Benchmark for CsCo2Se2 (I4/mmm)

Lattice constant a. Measurements give 3.842 Å (100 K, neutron powder diffraction) and 3.914 Å (single crystal, 10 K, single-crystal neutron diffraction on a triple-axis spectrometer). Calculations give 3.899 Å with r²SCAN and 3.836 Å with PBEsol.

Lattice constant c. Experiment gives 14.85 Å (single crystal, 10 K, single-crystal neutron diffraction on a triple-axis spectrometer) and 15.041 Å (100 K, neutron powder diffraction). Calculations give 15.44 Å with r²SCAN and 14.21 Å with PBEsol.